With HSE06, we obtain for a sheet of VTe2 a calculated band gap of 0.57 eV.

Calculations on Ti2SeS (Imm2) (-0.75% biaxial strain in the (100) plane) with r2SCAN+SOC yield a calculated band gap of 0.00 eV.

With LDA, we obtain for α-sodium metavanadate (C2/c, #15) ((100) biaxial strain, ε = +0.5%) a calculated band gap of 3.10 eV. Experiment gives unstrained NaVO3 (C2/c) a band gap of 3.1 eV (powder, 295 K, diffuse reflectance).

Calculations on ordered Si0.5Ge0.25Sn0.25 (P3m1, #156) with HSE06 (remark: doubtful: the step to a band edge, which was taken from another method's bands, may not hold here) yield a calculated band gap of 0.00 eV.

Calculations on ordered Zr0.25Ti0.75O2 (P2/m, #10) (-3% biaxial strain parallel to (010), zero out-of-plane strain) with PBEsol yield a calculated band gap of 2.11 eV.

Calculations on cadmium indium selenide (CdIn2Se4) (P-42m, #111) ((001) biaxial strain, ε = +0.5%) with WC yield a calculated band gap of 0.80 eV. Measurements on unstrained CdIn2Se4 (P-42m) find a band gap of 1.55 eV (photocurrent spectral response in a photoelectrochemical cell).

Calculations on YSc2AlN4 (I-4m2) with PBEsol yield a calculated band gap of 0.30 eV.

Calculations on SnGe2Te3 (P-3m1, #164) with PBE yield a calculated band gap of 0.26 eV.

With optB88-vdW, we obtain for MgZnSSe (P3m1, #156) a calculated band gap of 1.48 eV.

With PBEsol, we obtain for lithium copper antimonide (Li2CuSb) (F-43m, #216) ((001) biaxial strain, ε = +2%) a calculated band gap of 0.29 eV.

With HSE06@PBE, we obtain for ordered Ga0.5Al0.5Sb (R3m, #160) a calculated band gap of 0.62 eV.

Calculations on tin dioxide (SnO2) (P3221, #154) with HSEsol yield a calculated band gap of 3.25 eV. Experimentally, SnO2 (P42/mnm) has a band gap of 3.5 eV (n-type electrode).